At the EV93 level, CdHe2HfF6 [Fm-3m] shows a theoretical lowest direct bandgap of 7.160 eV.
According to HSE06+D3(BJ), Nb2O2IBr3 [P1] (uniaxial [010] strain of +3%) has a theoretical lowest direct bandgap of 1.889 eV, a strain-induced change in total energy of 6.609 meV atom⁻¹ and a uniaxial tensile stress (negative in compression) of 3.037 GPa.
At the evGW0@PBEsol level, Hg2Cd4S3Se3 [P3m1] (on the lattice of Hg2Zn4S3Se3) shows a theoretical lowest direct bandgap of 0.903 eV.
At the hybrid DFT (HSE06) level, Ba2SeH2 [I4/mmm] shows a theoretical lowest direct bandgap of 2.977 eV, a polycrystalline shear modulus in the Voigt-Reuss-Hill approximation of 17.34 GPa, an aggregate Young's modulus Y (VRH) of 44.75 GPa, an elastic stiffness constant C11 of 79.37 GPa, an elastic stiffness constant C12 of 11.01 GPa and an elastic stiffness constant C13 of 19.12 GPa.
At the hybrid DFT (HSE06) level, Mg6CdZnS8 (magnesium cadmium zinc sulfide) [P4/mmm] shows a theoretical lowest direct bandgap of 1.864 eV and a hole effective mass (harmonic mean over directions) of 0.398 mₑ.
At the r2SCAN+rVV10 level, YIn2SbTe6 [Pm] (with the lattice vectors of BiIn2SbTe6) shows a theoretical lowest direct bandgap of 0.764 eV.
According to hybrid DFT (HSE06), YScAlN3 [P3m1] (-1.6% uniaxial strain along [1-100]) has a theoretical lowest direct bandgap of 2.614 eV.
According to hybrid DFT (HSE06), zirconium(IV) oxide [C2/m] has a theoretical lowest direct bandgap of 6.294 eV. In the lab, ZrO2 (monoclinic, P21/c) shows a smallest direct gap of 5.3 eV (electron energy loss spectroscopy).
According to LMBJ, CaYPS [R3m] has a theoretical lowest direct bandgap of 1.819 eV.
At the hybrid DFT (HSE06) level, GaSiP [R3m] shows a theoretical lowest direct bandgap of 2.087 eV.
According to rev-vdW-DF2, Ga3Al2P3Sb2 [Imm2] (-2% biaxial strain in the (001) plane) has a theoretical lowest direct bandgap of 0.365 eV.
According to SG4, Cs2SeF4Cl2 [I4/m] has a theoretical lowest direct bandgap of 3.013 eV.